compound & space group & case & functional & remark & result & expt. \\
\hline
B2NbO8Ta & I-4m2 & W substitutional on Ta (WTa), 1 out of 4 & HSE06@PBE & - & calculated widest gap in the density of states around E_F 2.950 eV; calculated occupied-unoccupied gap 1.839 eV; M_tot per cell 1 Bohr magnetons; maximum spin magnetic moment on a single atom 0.604 Bohr magnetons & - \\
Mo2SSe7W2 & P3m1 & neutral S-on-Se antisite defect (SSe) (site 2 of 7), 36 atoms per supercell & PBE+D3(BJ) & - & calculated widest gap in the density of states around E_F 0.555 eV; calculated occupied-unoccupied gap 0.555 eV & - \\
BaO6SrTiZr & F-43m & - & mBJ & - & calculated widest gap in the density of states around E_F 3.277 eV; calculated occupied-unoccupied gap 3.277 eV & - \\
CdMg4O5 & I4/m & Cu substitutional on Cd (CuCd), 1 out of 4 & DFT-HSE06 & doubtful & calculated widest gap in the density of states around E_F 3.006 eV & - \\
HfO4Zr & P-4m2 & neutral Zr self-interstitial (Zr_i), 24 atoms per supercell & PBE0@PBE & - & calculated widest gap in the density of states around E_F 3.188 eV; calculated occupied-unoccupied gap 2.160 eV & - \\
W2SSe3 & P3m1 & - & HSEsol & - & calculated widest gap in the density of states around E_F 1.348 eV; calculated occupied-unoccupied gap 1.348 eV & - \\
GeSi4Sn & P-1 & neutral Si-on-Ge antisite defect (SiGe), 36 atoms per supercell & HSE06@PBE & - & calculated widest gap in the density of states around E_F 0.997 eV; calculated occupied-unoccupied gap 0.997 eV & - \\
β-NaFeO2-type MgN2Si & - & - & rSCAN & - & calculated widest gap in the density of states around E_F 4.562 eV; calculated occupied-unoccupied gap 4.562 eV & band gap 5.6 eV (wurtzite-type superstructure, orthorhombic, powder, X-ray absorption and emission spectroscopy) \\
Cd3Se2Te2Zn & Cmm2 & As substitutional on Se (AsSe), dopant: As, 12.5% & DFT (LDA) & - & calculated widest gap in the density of states around E_F 0.404 eV; calculated occupied-unoccupied gap 0.000 eV & - \\
BaO3Ti & Cmm2 & neutral O vacancy defect (VO) (5-fold site), (110)-oriented, in-plane biaxial strain of +2.4%, supercell size 40 atoms & DFT-HSE06 & doubtful: the moment doesn't fit the electron count, so bands are partly filled on this k-mesh & calculated widest gap in the density of states around E_F 2.547 eV; calculated occupied-unoccupied gap 0.000 eV; M_tot per cell 0.500 Bohr magnetons; maximum spin magnetic moment on a single atom 0.121 Bohr magnetons & undoped BaO3Ti (P4mm): band gap 3.2 eV \\
GaAl2Sb3 & P3m1 & - & revTPSS & - & calculated widest gap in the density of states around E_F 0.627 eV; calculated occupied-unoccupied gap 0.627 eV & - \\
CaMgF4 & P4/mmm & - & DFT-PBEsol & - & calculated widest gap in the density of states around E_F 6.215 eV; calculated occupied-unoccupied gap 6.215 eV & - \\
MgO3Si & C2/m & Al substitutional on Si (AlSi), dopant: Al, 25% & HSEsol & - & calculated widest gap in the density of states around E_F 4.636 eV; calculated occupied-unoccupied gap 1.661 eV; M_tot per cell 1 Bohr magnetons; maximum spin magnetic moment on a single atom 0.501 Bohr magnetons & undoped MgO3Si (enstatite, Pbca): band gap 8.8 eV (300 K, normal-incidence specular reflectance) \\
MgAl2S4 & Pnma & neutral Al-on-Mg antisite, 28-atom cell & DFT-PBEsol & - & calculated widest gap in the density of states around E_F 2.761 eV; calculated occupied-unoccupied gap 0.000 eV & undoped MgAl2S4 (Pnma): band gap 4.33 eV (single crystal, 13 K, optical absorption) \\
MoSSe & P-6m2 & - & HSE03 & - & calculated widest gap in the density of states around E_F 0.804 eV; calculated occupied-unoccupied gap 0.804 eV & MoSSe (P3m1): optical gap 1.78 eV (film, 1 layer, 0 K, photoluminescence of the neutral exciton) \\
Ge3N8Si3 & R-3m & - & HSE06@PBE & - & calculated widest gap in the density of states around E_F 3.756 eV; calculated occupied-unoccupied gap 3.756 eV & - \\
Ge4S2SeTe & - & neutral Ge-on-Se antisite defect (GeSe) in a sheet, 32 atoms per supercell & r²SCAN+rVV10 & - & calculated widest gap in the density of states around E_F 0.588 eV; calculated occupied-unoccupied gap 0.000 eV & - \\
Ge3SSeTe & P3m1 & neutral Te-on-Se antisite defect (TeSe), 24 atoms per supercell & HSE06@PBE & - & calculated widest gap in the density of states around E_F 0.339 eV; calculated occupied-unoccupied gap 0.339 eV & - \\
Ge5Si2 & P-1 & - & PBEsol0 & - & calculated widest gap in the density of states around E_F 1.685 eV; calculated occupied-unoccupied gap 1.685 eV & - \\
NaSr2O6Cl & Fm-3m & neutral O vacancy, 40-atom cell & HSE06@PBE & - & calculated widest gap in the density of states around E_F 2.434 eV; calculated occupied-unoccupied gap 2.434 eV & - \\
O2Ti & P6222 & - & DFT (LDA) & - & calculated widest gap in the density of states around E_F 3.400 eV; calculated occupied-unoccupied gap 3.400 eV & O2Ti (TiO2(B)): band gap 3.0 eV (n-type) \\
MnO2 & P42nm & P substitutional on O (PO), 1 out of 24 & PBE0 & - & calculated widest gap in the density of states around E_F 1.581 eV; calculated occupied-unoccupied gap 1.581 eV; M_tot per cell 3 Bohr magnetons; maximum spin magnetic moment on a single atom 3.164 Bohr magnetons & undoped MnO2 (β, P42/mnm): band gap 0.26 eV \\
HfNa2O4Zn & C2/m & - & B3LYP & - & calculated widest gap in the density of states around E_F 5.038 eV; calculated occupied-unoccupied gap 5.038 eV & - \\
CdO5Zn4 & Cm & neutral O vacancy defect (VO) (site 4 of 5), 30 atoms per supercell & PBE0@PBE & - & calculated widest gap in the density of states around E_F 2.700 eV; calculated occupied-unoccupied gap 2.700 eV & - \\
GeSi & Imm2 & - & DFT-r2SCAN & - & calculated widest gap in the density of states around E_F 0.214 eV; calculated occupied-unoccupied gap 0.214 eV & Si0.5Ge0.5 (alloy, amorphous): optical gap 1.45 eV (film, hydrogenated a-Si,Ge:H, about 50 at.% Ge, glow discharge, Tauc plot) \\
rock-salt PbTe & Fm-3m & - & revPBE & - & calculated widest gap in the density of states around E_F 0.802 eV; calculated occupied-unoccupied gap 0.802 eV & band gap 0.29 eV (cubic, 300 K) \\
Al2GaInO6 & Cm & - & PW91 & - & calculated widest gap in the density of states around E_F 2.802 eV; calculated occupied-unoccupied gap 2.802 eV & - \\
cubic O3SrTi & Pm-3m & - & DFT-PBE & - & calculated widest gap in the density of states around E_F 1.848 eV; calculated occupied-unoccupied gap 1.848 eV & band gap 3.2 eV (powder, photoelectrochemical photocurrent spectrum) \\
YSi2TaO8 & I-4 & - & WC & - & calculated widest gap in the density of states around E_F 3.386 eV; calculated occupied-unoccupied gap 3.386 eV & - \\
In4Te2SeS & P3m1 & - & r²SCAN+D4 & - & calculated widest gap in the density of states around E_F 0.409 eV; calculated occupied-unoccupied gap 0.409 eV & - \\
Al2As3Ga & Cm & - & HSE06@PBE & - & calculated widest gap in the density of states around E_F 2.066 eV; calculated occupied-unoccupied gap 2.066 eV & - \\
HfZrS2Se2 & P3m1 & - & DFT (LDA) & - & calculated widest gap in the density of states around E_F 0.376 eV; calculated occupied-unoccupied gap 0.376 eV & - \\